{"compound": "Sr3Ca(O2)4", "space_group": "I4/mcm", "method": "DFT-HSE06", "computed minimum direct band gap [eV]": 4.85, "computed electronic band gap Eg with SOC included [eV]": 4.84}
{"compound": "Cd4Ba4Ge19", "space_group": "I-43m", "method": "DFT-HSE06", "computed minimum direct band gap [eV]": 0.45, "computed electronic band gap Eg with SOC included [eV]": 0.39}
{"compound": "KNO3", "space_group": "R-3c", "method": "r²SCAN+rVV10", "computed minimum direct band gap [eV]": 3.75}
{"compound": "BeB12H12", "space_group": "I4/mcm", "method": "DFT-HSE06", "computed minimum direct band gap [eV]": 6.73}
{"compound": "scheelite-type MoBaO4", "space_group": "I41/a", "method": "DFT-HSE06", "computed minimum direct band gap [eV]": 5.59, "computed electronic band gap Eg with SOC included [eV]": 5.58, "measured": "band gap 4.43 eV (Urbach fit of absorption edge), optical gap 4.5 eV (scheelite, powder, ball-milled 5 h at 500 rpm, crystallite size 24 nm, UV-Vis absorption)"}
{"compound": "BaRb2O2", "space_group": "P-3m1", "method": "DFT-HSE06", "computed minimum direct band gap [eV]": 2.17, "computed electronic band gap Eg with SOC included [eV]": 1.79}
{"compound": "Al3Se2S", "space_group": "C2/m", "method": "DFT-HSE06", "computed minimum direct band gap [eV]": 2.67, "computed electronic band gap Eg with SOC included [eV]": 2.51, "density [g/cm³]": 2.79, "decomposition energy ΔEd (compound minus competing phases) [meV/atom]": 9}
{"compound": "TiBeN2", "space_group": "P3m1", "method": "DFT-r2SCAN", "computed minimum direct band gap [eV]": 2.12}
{"compound": "PbCaS2", "space_group": "Cmmm", "method": "DFT-HSE06", "computed minimum direct band gap [eV]": 2.82}
{"compound": "Zr2Rb3I7", "space_group": "C2/c", "method": "DFT-PBEsol", "computed minimum direct band gap [eV]": 0.60}
{"compound": "Ga6Mg5O14", "space_group": "Cmc21", "method": "DFT-HSE06", "computed minimum direct band gap [eV]": 4.46}
{"compound": "ZnTe", "space_group": "P42/mnm", "method": "DFT-HSE06", "computed minimum direct band gap [eV]": 2.41, "measured": "ZnTe (sphalerite, F-43m): band gap 2.25 eV (at Γ)"}
{"compound": "Mg4BiSe2I", "space_group": "I-4", "method": "DFT-HSE06", "computed minimum direct band gap [eV]": 2.01}
{"compound": "PbO", "space_group": "P63mc", "method": "DFT-HSE06", "computed minimum direct band gap [eV]": 2.37, "computed electronic band gap Eg with SOC included [eV]": 2.01, "measured": "PbO (P4/nmm): smallest direct gap 2.84 eV (300 K, optical absorption); PbO (α, P4/nmm): band gap 1.96 eV (direct)"}
{"compound": "Mg2BaCl6", "space_group": "P-31m", "method": "DFT-HSE06", "computed minimum direct band gap [eV]": 6.91}
{"compound": "LiSn2O3(OH)3", "space_group": "Pmn21", "method": "DFT-HSE06", "computed minimum direct band gap [eV]": 4.52}
{"compound": "CdThSe3", "space_group": "Cmcm", "method": "DFT-HSE06", "computed minimum direct band gap [eV]": 1.71, "computed electronic band gap Eg with SOC included [eV]": 1.62}
{"compound": "ZnCu2Se2", "space_group": "P-4m2", "method": "DFT-HSE06", "computed minimum direct band gap [eV]": 0.55, "computed electronic band gap Eg with SOC included [eV]": 0.46}
{"compound": "Sn3Li2O7", "space_group": "C2", "method": "DFT-HSE06", "computed minimum direct band gap [eV]": 3.53}
{"compound": "ReMo2Ba2CsO12", "space_group": "C2/c", "method": "DFT-HSE06", "computed minimum direct band gap [eV]": 4.71}
{"compound": "V6Hf2Co2TlNa5O24", "space_group": "C2/c", "method": "r²SCAN+U", "computed minimum direct band gap [eV]": 2.31}
{"compound": "CaGaAl3O7", "space_group": "C2", "method": "DFT-HSE06", "computed minimum direct band gap [eV]": 5.42, "density [g/cm³]": 3.29, "decomposition energy ΔEd (compound minus competing phases) [meV/atom]": 2}
{"compound": "Be4ON2", "space_group": "R3m", "method": "DFT-HSE06", "computed minimum direct band gap [eV]": 7.11}
{"compound": "M'-YTaO4", "space_group": "P2/c", "method": "DFT-HSE06", "computed minimum direct band gap [eV]": 6.10, "computed electronic band gap Eg with SOC included [eV]": 5.67, "measured": "band gap 5.1 eV (powder, absorption edge and luminescence excitation); YTaO4 (C2/c): band gap 5.0 eV (transmittance)"}
{"compound": "MgSi4C3N2", "space_group": "I-4m2", "method": "r²SCAN+rVV10", "computed minimum direct band gap [eV]": 2.09}
{"compound": "AlGaCuRbS4", "space_group": "C2/c", "method": "DFT-HSE06", "computed minimum direct band gap [eV]": 2.90}
{"compound": "BaLi4Sb2", "space_group": "R-3m", "method": "r²SCAN+rVV10", "computed minimum direct band gap [eV]": 1.51}
{"compound": "Y3O3ClF2", "space_group": "P-3m1", "method": "r²SCAN+rVV10", "computed minimum direct band gap [eV]": 2.91}
{"compound": "CaSn2GeO7", "space_group": "Cmcm", "method": "HSEsol", "computed minimum direct band gap [eV]": 3.60, "computed electronic band gap Eg with SOC included [eV]": 3.44, "density [g/cm³]": 6.32, "decomposition energy ΔEd (compound minus competing phases) [meV/atom]": 41}
{"compound": "BiY3O7", "space_group": "Cmcm", "method": "DFT-HSE06", "computed minimum direct band gap [eV]": 3.34, "density [g/cm³]": 6.48, "decomposition energy ΔEd (compound minus competing phases) [meV/atom]": 11}
{"compound": "CdS", "space_group": "C2/m", "method": "DFT-HSE06", "computed minimum direct band gap [eV]": 2.30, "measured": "CdS (wurtzite, P63mc): band gap 2.5 eV (bulk)"}
{"compound": "OsIrSbTeSeS", "space_group": "P21", "method": "DFT-HSE06", "computed minimum direct band gap [eV]": 1.34, "computed electronic band gap Eg with SOC included [eV]": 0.72}